Simulation summary

Task: estimate the r2SCAN+rVV10 result for α-Zr (P63/mmc).
Answer: formation energy per atom 0.0 eV per atom

Q: What does DFT-r2SCAN give for ZnMgTe₂ (P4̄m2, No. 115)?
A: The formation energy per atom is -0.8 eV per atom.

Task: estimate the r2SCAN+rVV10 result for Bi₂O₆S (C2/c, No. 15).
Answer: formation energy per atom -1.5 eV per atom

Q: What does r2SCAN+rVV10 give for CdAg₂SiTe₃Se (Cm, No. 8)?
A: The formation energy per atom is -0.2 eV per atom.

Q: What does r2SCAN+rVV10 give for Cd4ZnSe5 (R3m)?
A: The formation energy per atom is -0.7 eV per atom.

Q: What does DFT-r2SCAN give for GaCo₃Tc₂ (Cmmm, No. 65)?
A: The formation energy per atom is 0.0 eV per atom.

Task: estimate the DFT-r2SCAN result for Ir₃MgSc₂ (Cmmm, No. 65).
Answer: formation energy per atom -0.9 eV per atom

Task: estimate the DFT-r2SCAN result for Sn₂Nd₂O₇ (P2₁/c, No. 14).
Answer: formation energy per atom -2.6 eV per atom
Experiment gives Sn2Nd2O7 (Fd-3m) a formation enthalpy of -3061 kJ/mol (drop solution calorimetry with the oxides' enthalpies).

Q: What does DFT-r2SCAN give for AuPd (Pmma, No. 51) (no spin)?
A: The formation energy per atom is -0.1 eV per atom.

Task: estimate the DFT-r2SCAN result for cuprite-type Ag₂O.
Answer: formation energy per atom -0.2 eV per atom
Experimentally, it has a formation enthalpy of -30.6 kJ/mol (298 K).

Q: What does DFT-r2SCAN give for antiperovskite TlNd₃N?
A: The formation energy per atom is -1.0 eV per atom.

Task: estimate the DFT-r2SCAN result for Al₈FeHo₂ (P4/mmm, No. 123).
Answer: formation energy per atom -0.4 eV per atom

Task: estimate the r2SCAN+rVV10 result for PbTb₂Te (I4₁/amd, No. 141).
Answer: formation energy per atom -1.2 eV per atom

Task: estimate the B3LYP result for W₈ScBa₇O₃₂ (I4̄, No. 82).
Answer: formation energy per atom -2.9 eV per atom

Task: estimate the DFT-r2SCAN result for In₂BaTe₄ (Cccm, No. 66).
Answer: formation energy per atom -1.0 eV per atom

Q: What does r2SCAN+U+rVV10 give for orthorhombic perovskite ScYO₃?
A: The formation energy per atom is -4.0 eV per atom.